1. tetragonal Zn2TeS (space group P-4m2, tetragonal): PBE volume 24 Å³ per atom
2. α-antimony tritelluride, Mg atom occupying a Sb lattice site (Mg_Sb), on 1 of 14 sublattice sites: r2SCAN+D3(BJ) calculated widest gap near the Fermi level 0.558 eV, calculated gap between filled and empty levels 0.000 eV; vs measured: undoped Sb2Te3 (R-3m): band gap 0.3 eV (300 K)
3. gamma-ZrH (space group P42/mmc), neutral H interstitial, 32-atom cell: PBEsol density of states within about 0.4 eV of the Fermi level 0.530 states/eV per atom
4. orthorhombic WMoS4 (space group Pmmn, orthorhombic), atomically thin sheet, 1L nanosheet: PBE (remark: doubtful) hole mass (harmonic mean over directions) 0.486 m_e
5. monoclinic Sc3AlInN5 (space group Cm, monoclinic): PET-MAD-S 1.6 (machine-learned potential) bulk modulus 203 GPa
6. RuRh (space group R-3m): PET-OMAD-S (machine-learned potential) volume 13 Å³ per atom
7. trigonal MoWSe4 (space group P-3m1, trigonal), Sb atom occupying a Mo lattice site (Sb_Mo), doped with 16.7% antimony: optB86b-vdW (remark: doubtful) net spin moment of the cell 0.359 μB, largest spin moment on one atom 0.131 μB
8. orthorhombic Fe2SeTe(100) (space group Pmmn, orthorhombic), 7.8 Å thick: LDA (remark: doubtful: it includes the strain energy of another functional's geometry) surface energy 0.8 J/m²
9. monoclinic CoNiSi2(001) (space group P21, monoclinic), 8.8 Å thick: PBEsol surface energy 1.5 J/m²
10. trigonal AuCuInSn (space group P3m1, trigonal): r2SCAN+D3(BJ)-ATM+SOC density of states within about 0.4 eV of the Fermi level 0.320 states/eV per atom
11. CoFe (space group Cmmm), (010) surface, 10.0 Å film: PBEsol magnetic moment 2.2 μB per atom
12. ZrTiPt2Si4 (space group Pm), Au substituting for Pt (site 1 of 2), 25% Au: rSCAN density of states within about 0.4 eV of the Fermi level 0.367 states/eV per atom
13. orthorhombic Zr2NbMoN4 (space group Pmm2, orthorhombic), neutral vacancy on the Nb sublattice (V_Nb), 32-atom cell, chemical potentials of the pure elements: PET-MAD-S 1.6 (machine-learned potential) formation energy 0.5 eV
14. PbSb2O6-type strontium metaantimonate (space group P-31m, trigonal), neutral vacancy on the Sb sublattice (V_Sb), 27-site supercell: PBE net spin moment of the cell 5 μB, largest spin moment on one atom 0.574 μB
15. tetragonal aluminum orthophosphate (space group I-4, tetragonal), neutral vacancy on the Al sublattice (V_Al), (001)-oriented, in-plane biaxial strain of -1%, supercell size 30 atoms: LDA net spin moment of the cell 3 μB, largest spin moment on one atom 0.595 μB
16. CoP, (001) film, about 11 Å thick: optB88-vdW density of states within about 0.2 eV of the Fermi level 0.416 states/eV per atom
17. rock-salt SnP (space group Fm-3m), Bi substituting for Sn, 1 in 16: PET-OMat-S (machine-learned potential) substitution energy 0.3 eV
18. GeSi4C4Sn (space group Cm), neutral Si vacancy (site 3 of 4), 30-atom cell: PBE+D3(BJ) density of states within about 0.4 eV of the Fermi level 0.105 states/eV per atom
19. fcc titanium(110), 8.6 Å thick: PBEsol surface energy 2.1 J/m²; vs measured: Ti (P63/mmc): mean surface energy 1.7 J/m²
20. rhombohedral Al2SeS (space group R3m, rhombohedral), atomically thin sheet, 1L nanosheet: PBEsol+D3 cleavage energy 0.3 J/m²
21. orthorhombic HfZr3O8 (space group Pmm2, orthorhombic): HSE06@PBE calculated widest gap near the Fermi level 6.169 eV, calculated gap between filled and empty levels 6.169 eV
22. cubic cadmium(II) oxide (space group Fm-3m, cubic), P atom occupying an O lattice site (P_O), on 1 of 16 sublattice sites: PBE (remark: doubtful: the moment doesn't fit the electron count, so bands are partly filled on this k-mesh) calculated gap between filled and empty levels 0.000 eV
23. monoclinic W2SSe3 (space group P2/m, monoclinic), atomically thin sheet, 1L nanosheet: PBE+D3(BJ) (remark: doubtful) electron affinity 3.4 eV
24. 1T-tantalum(IV) sulfide, atomically thin sheet, 1L nanosheet: PBE+D3(BJ) work function 5.0 eV; vs measured: TaS2 (P-3m1): work function 5.2 eV
25. cubic Nb4Co4Sn3Pb (space group P-43m, cubic), Bi atom occupying a Sn lattice site (Bi_Sn), on 1 of 6 sublattice sites: PBEsol substitution energy 1.3 eV
26. LuNi2B2C (space group I4/mmm), (100) surface, 5.1 Å film: PBEsol work function 4.3 eV
27. orthorhombic Mg3Ti2O7 (space group Cmc21, orthorhombic): PBEsol calculated widest gap near the Fermi level 2.891 eV, calculated gap between filled and empty levels 2.891 eV
28. rhombohedral SnGe(0001) (space group R-3m, rhombohedral), 14.1 Å film with H-terminated surfaces: PBE+D3(BJ) electron affinity 4.5 eV
29. orthorhombic TlBiCl4 (space group Cmmm, orthorhombic): PET-MAD-S 1.6 (machine-learned potential) volume 36 Å³ per atom
30. trigonal MgCuZn4O6 (space group P3m1, trigonal), Al atom occupying a Zn lattice site (Al_Zn) (site 4 of 4), doped with 8.33% aluminum: PBE (remark: doubtful) density of states within about 0.4 eV of the Fermi level 0.183 states/eV per atom, spin polarisation near the Fermi level -58.26 %
31. Al2InGaSe4, sheet: AM05 (remark: doubtful) electron affinity 3.8 eV
32. Mg2ZrO4 (space group I-42d): r2SCAN hole mass (harmonic mean over directions) 1.687 m_e